Computed values

Mo2MnVPt4 in Cmmm was studied in SevenNet-l3i5 (machine-learned potential) (remark: without LO-TO splitting), where its maximum zone-center phonon frequency (no LO-TO splitting) equals 234 1/cm. MoNi5 in Cmmm (at 2 GPa) was studied in PBEsol (remark: without LO-TO splitting), where its maximum zone-center phonon frequency (no LO-TO splitting) equals 279 1/cm. Within BEEF-vdW, tetragonal Y-Ru-Zn compound Y$_{3}$RuZn$_{2}$ in P4/mmm (remark: without LO-TO splitting) is found to have a maximum zone-center phonon frequency (no LO-TO splitting) of 191 1/cm. In4As3Bi in P-43m was studied in GFN1-xTB (tight binding) (remark: without LO-TO splitting), where its maximum zone-center phonon frequency (no LO-TO splitting) equals 200 1/cm. Within rev-vdW-DF2, monoclinic Al$_{2}$S$_{2}$IBr in Cm (+1.2% shear strain between [010] and [100]) (remark: without LO-TO splitting) is found to have a maximum zone-center phonon frequency (no LO-TO splitting) of 474 1/cm. Within PET-OMAD-S (machine-learned potential), trigonal B$_{3}$P$_{2}$Sb in P3m1 (remark: without LO-TO splitting) is found to have a maximum zone-center phonon frequency (no LO-TO splitting) of 784 1/cm. zinc telluride (at 6 GPa) was studied in PBEsol (remark: without LO-TO splitting), where its maximum zone-center phonon frequency (no LO-TO splitting) equals 212 1/cm. Measurements on ZnTe (zinc blende, F-43m) at ambient pressure find a highest zone-centre phonon of 177 cm⁻¹ (single crystal, 300 K, off-resonance Raman). Within PBEsol, monoclinic ordered Mg$_{0.75}$Cd$_{0.25}$O in C2/m (remark: without LO-TO splitting) is found to have a maximum zone-center phonon frequency (no LO-TO splitting) of 548 1/cm. Within r2SCAN+D3(BJ), tetragonal Cs$_{2}$GeF$_{2}$Cl$_{4}$ in I4/mmm (at 3 GPa) (remark: without LO-TO splitting) is found to have a maximum zone-center phonon frequency (no LO-TO splitting) of 569 1/cm. Within PBEsol, trigonal MoSi$_{2}$C$_{3}$ in P3m1 (remark: without LO-TO splitting) is found to have a maximum zone-center phonon frequency (no LO-TO splitting) of 790 1/cm. Within PET-OMat-S (machine-learned potential), cubic Rh-Ga compound Rh$_{7}$Ga in Fm$\bar{3}$m (on the lattice of Co7Ga) (remark: without LO-TO splitting) is found to have a maximum zone-center phonon frequency (no LO-TO splitting) of 425 1/cm. ScNbSe4 in C2/m was studied in PBEsol (remark: without LO-TO splitting), where its maximum zone-center phonon frequency (no LO-TO splitting) equals 306 1/cm.